Within HSE06, Ag1 C1 N1 O1 in P2₁/m, monoclinic is found to have a calculated band gap of 4.4 eV.
Within r2SCAN, Er1 Tl3 in Pm3̄m, cubic is found to have a density of 12.45 g/cm³, an energy above competing phases of -6 meV/atom and a states at Fermi level of 0.48 per eV per atom.
Within r2SCAN, LiNbO2 in P63/mmc is found to have a calculated Kane energy of the transition across the least direct gap of 2.96 eV.
Within HSE06, Li1 Nb3 O8 in P2₁/c, monoclinic is found to have a net moment of 0.0 μB per atom.
Within r2SCAN+rVV10, P4 S6 Se5 W4 in P3, trigonal is found to have a density of 5.36 g/cm³, an energy above competing phases of 38 meV/atom and a cohesive energy of 4.72 eV/atom.
Within r2SCAN, Ba1 F4 Mg1 in Cmc2₁, orthorhombic is found to have a volume of 14 Å³ per atom. In the lab, it shows a volume of 14.50 Å³/atom (200 K, diffraction).
Within HSE06, antiperovskite K₃OCl is found to have a volume of 28 Å³ per atom.
Within r2SCAN, Bi2 Sn1 Te2 in R3̄m, rhombohedral is found to have a share of sunlight that a flat surface absorbs of 40 %, a plasmonic quality −ε1/ε2 at 350 nm of 0.81, a reflectance at 350 nm of 65 %, a transmittance of daylight through a film 10 nm thick of 28 %, a contrast of the reflectance between polarisations at 350 nm of 5 points and a ratio of the second-greatest to the greatest of the three principal plasma energies of 0.99.
ScRhTe in F-43m (temperature: 300, carriers: electrons, doping: 19) was studied in AMSET in r2SCAN with spin-orbit coupling, where its Seebeck coefficient with 10¹⁹ electrons per cm³ at 300 K by AMSET equals -414 μV/K.
Within vdW-DF3-opt2, Al1 Te1 in P6₃/mmc, hexagonal is found to have a volume of 31 Å³ per atom.
Within PBEsol, Cr₂AlC MAX phase in P6₃/mmc, hexagonal is found to have a mean linear thermal expansion at 300 K in the full quasi-harmonic approximation by PBEsol of 7.6 10⁻⁶/K and a share of the other modes' expansion at 300 K that stiffening modes cancel, by PBEsol of 0.0 %. Experimentally, it has a linear thermal expansion coefficient of 13.3 10⁻⁶/K (211 MAX phase, polycrystal, dilatometry).
Pt3 Sb1 in I4/mmm, tetragonal was studied in r2SCAN, where its energy of formation equals -0.2 eV per atom.
Within r2SCAN, H4 Ti1 V1 in P4/mmm, tetragonal is found to have a largest atomic moment of 1.34 μB, a magnetisation of 0.49 T, a size of the spin polarisation at Fermi level of 4 % and a lead of parallel spins over the best other order of 50 meV per magnetic atom.
Within r2SCAN, Ge1 Mo2 Nb1 in P4₂/mmc, tetragonal is found to have a resistivity at 300 K of 23 μΩ cm.
Within HSE06, CsCN in R3m is found to have a calculated band gap of 6.2 eV.
Within r2SCAN+D4, Bi2 S1 Sb2 Te2 in R3̄m, rhombohedral is found to have a density of 6.87 g/cm³ and a states at Fermi level of 0.00 per eV per atom.